Q: What does RPBE give for an orthorhombic Tc2FeGe3(001) slab (space group No. 65)?
A: The energy of hydrogen adsorption with the revised Perdew–Burke–Ernzerhof (RPBE) functional is -0.61 eV, the energy of nitrogen adsorption with the revised Perdew–Burke–Ernzerhof (RPBE) functional is -0.47 eV and the RPBE adsorption energy of H relative to that of N is -0.137 eV.

Task: estimate the the study of a defect (r2SCAN, against HSE06's band edges) result for antimony substituting for silicon (Sb_Si) in monoclinic Cu2ZnSiTe2Se2 (space group No. 5).
Answer: mid-gap defect formation energy in the most favourable chemical-potential limit 0.98 eV

Q: What does r²SCAN give for trigonal ZrTiInN (space group No. 164)?
A: The shear modulus G is 94 GPa and the Young's modulus E is 231 GPa.

Q: What does r²SCAN give for Ce2Ni3Ru3B4 (space group P2/m)?
A: The formation energy from the elements is -0.55 eV/atom.

Q: What does r2SCAN+rVV10 give for an orthorhombic Ba3Pt4Sb4(013) slab (space group No. 71)?
A: The E_vac − EF is 2.90 eV.

Q: What does the study of doping limits (r2SCAN, against HSE06's band edges) give for monoclinic Cu2GeTeS2 (space group No. 9)?
A: The p-type doping limit above the VBM is -0.46 eV and the n-type doping limit (E_CBM − EF) is 0.43 eV.

Task: estimate the r²SCAN result for a tetragonal AgCuAl2Te4(110) slab (space group No. 82).
Answer: surface formation energy 0.48 J/m²

Q: What does r2SCAN+rVV10 give for a neutral germanium vacancy (V_Ge) in tetragonal Hg2GeTe4 (space group No. 82) (Ge-rich)?
A: The ΔEf is 1.84 eV.

Q: What does r2SCAN+rVV10 give for triclinic KOs2O6 (space group No. 2)?
A: The cell volume per atom is 12.1 Å³/atom.
When KOs2O6 (Fd-3m) is measured, the volume is 14.25 Å³/atom (diffraction).

Q: What does the study of adsorption in HSE06 (starting from r2SCAN's structures) give for a chalcopyrite LiGaTe2(110) slab (space group No. 122)?
A: The H adsorption energy (HSE06) is 0.86 eV.

Q: What does r²SCAN give for trigonal LiYAg2Sb2 (space group No. 164)?
A: The shear modulus G is 24 GPa and the Young's modulus E is 64 GPa.

Task: estimate the r2SCAN with spin-orbit coupling result for monoclinic Cu2CdSnSe2S2 (space group No. 5).
Answer: r2SCAN spin splitting at the conduction band minimum 8 meV, r²SCAN linear spin-splitting constant α_CBM 0.80 eV Å, proportion of Rashba-type spin texture at the CB edge calculated with r²SCAN 70 %, r²SCAN single-axis weight of the spin polarisation at the bottom of the conduction band 65 %, r²SCAN-calculated overall uniaxial share of spin polarisation at the conduction band edge 64 % and ΔE_valley (VBM, r2SCAN) 0.000 meV

Task: estimate the r2SCAN+U result for tetragonal TaVO4 (space group No. 109).
Answer: largest atomic magnetic moment 1.54 μ_B, spontaneous magnetization 0.35 T and E(lowest non-FM order) − E(FM) 6 meV per magnetic atom

Task: estimate the r2SCAN+rVV10, without spin-orbit coupling, at 300 K result for tetragonal Cd4BeSe5 (space group No. 82).
Answer: electron density-of-states effective mass 0.13 mₑ and m*_DOS,h 1.96 mₑ

Task: estimate the r2SCAN+rVV10 result for rhombohedral HgGaSbTe (space group No. 160).
Answer: cell volume per atom 31.3 Å³/atom

Q: What does r²SCAN give for monoclinic Y3Pt7Si4 (space group No. 12)?
A: The shear modulus G is 72 GPa and the Young's modulus E is 188 GPa.

Q: What does r2SCAN+rVV10 give for monoclinic SiTeS (space group No. 14)?
A: The calculated band-gap energy is 1.87 eV.

Q: What does r2SCAN+rVV10 give for a L21 Co2FeGe(211) slab?
A: The E_vac − EF is 4.36 eV.

Q: What does r²SCAN give for Hf2V2C3 (space group R-3m)?
A: The crystallographic density Dx is 9.85 g/cm^3, the energy relative to competing phases is 138 meV per atom, the E_coh is 7.14 eV/atom and the electronic density of states at the Fermi level N(EF) is 0.37 per eV per atom.

Q: What does r²SCAN give for the (001) surface of Dy4RuTe (space group Pnma)?
A: The surface formation energy is 0.81 J/m².

Task: estimate the r2SCAN+rVV10 result for LiAlGeTe4 (space group I-4).
Answer: shear modulus G 15 GPa and Young's modulus E 37 GPa

Task: estimate the HSE06, as a correction to r2SCAN+rVV10 result for the (010) surface of InAsS3 (space group Cmc21).
Answer: ionisation energy calculated with HSE06 6.23 eV and HSE06 electron affinity 4.71 eV

Q: What does r2SCAN, against HSE06's band edges give for interstitial Cl in Mg2SnGeN4 (space group Pmn21)?
A: The donor level below the CBM is 0.32 eV and the deepest defect level measured from the nearest band edge is 0.32 eV.

Q: What does r2SCAN+rVV10 give for cubic ordered In0.875Al0.125P (space group No. 216)?
A: The cell volume per atom is 24.8 Å³/atom.

Q: What does r²SCAN give for orthorhombic Sr2Au3Si (space group No. 25)?
A: The crystallographic density Dx is 8.87 g/cm^3, the energy relative to competing phases is 31 meV per atom, the E_coh is 3.82 eV/atom and the electronic density of states at the Fermi level N(EF) is 0.37 per eV per atom.

Q: What does HSE give for trigonal Ba3ZrNb2O9 (space group No. 164) (remark: the magnetic order is undecided)?
A: The largest atomic magnetic moment is 0.28 μ_B, the spontaneous magnetization is 0.00 T and the E(lowest non-FM order) − E(FM) is -8 meV per magnetic atom.

Q: What does r²SCAN give for scheelite-type HoVO4?
A: The high-frequency dielectric constant is 4.66, the lowest optical phonon frequency ω_opt(Γ) is 117 cm-1 and the maximum phonon frequency ω_max at Γ (with NAC) is 920 cm-1.

Q: What does r²SCAN give for a hexagonal Sc5Te3(11-20) slab (space group No. 193)?
A: The surface formation energy is 0.67 J/m².

Task: estimate the r²SCAN result for hexagonal TiCuSn (space group No. 186).
Answer: calculated band-gap energy 0.00 eV

Task: estimate the r2SCAN+rVV10 result for a monoclinic CuCrAs2Se6(131) slab (space group No. 5) (remark: perhaps lowered by a distortion).
Answer: surface formation energy 0.36 J/m²

Q: What does r2SCAN+rVV10 give for CaSn4Te5 (space group I4/mmm)?
A: The cell volume per atom is 31.9 Å³/atom.

Q: What does r2SCAN+rVV10 give for a monoclinic SbB3O6(20-1) slab (space group No. 5)?
A: The ionization energy is 7.82 eV.